First-principles data

formula & symmetry & case & theory & volume [Å³/atom] & observed \\
\hline
NaNbO6W & P-421m, no. 113 & -1% (001) biaxial strain & PET-MAD-S 1.6 (machine-learned potential) & 12 & - \\
Pb5S2Se2Te & C2/m, no. 12 & - & PET-OMat-S (machine-learned potential) & 30 & - \\
Ge4SeTe3 & Pmc21, no. 26 & +1.5% (001) biaxial strain & r2SCAN+rVV10 & 27 & - \\
B2GeMgO6 & R-3, no. 148 & - & TM & 9 & - \\
Hf5Mg5MnZr & Imm2, no. 44 & - & GGA-PBEsol & 20 & - \\
Hf2SnSe6 & R-3 & - & rev-vdW-DF2 & 26 & - \\
AgInLiTaTe4 & P222, no. 16 & - & PET-OMAD-S (machine-learned potential) & 31 & - \\
MnPtCo4 & Cmmm & - & HSE06 hybrid DFT & 13 & - \\
Zr4NO & I41md & -1% uniaxial strain along [001] & MACE-MPA-0 (machine-learned potential) & 16 & - \\
Be2Bi4PbSn & I-4, no. 82 & - & GGA-PBEsol & 31 & - \\
Cd2GeLa2 & Cmcm, no. 63 & - & GGA-PBEsol & 27 & - \\
TaTi4S7Se3 & P3m1 & - & r2SCAN+D3(BJ) & 20 & - \\
B6Ba & Pm-3m, no. 221 & - & optB88-vdW & 11 & volume = 11.11 Å³/atom (diffraction) \\
HgI & I4/mmm & -1% biaxial strain in the (001) plane & rev-vdW-DF2 & 35 & unstrained HgI (I4/mmm): volume = 34.92 Å³/atom (150 K, diffraction) \\
CuLiRbSe2 & I-4m2, no. 119 & - & SevenNet-0 (machine-learned potential) & 24 & - \\
Cs6O2ClBr & Cmmm & - & MACE-MPA-0 (machine-learned potential) & 38 & - \\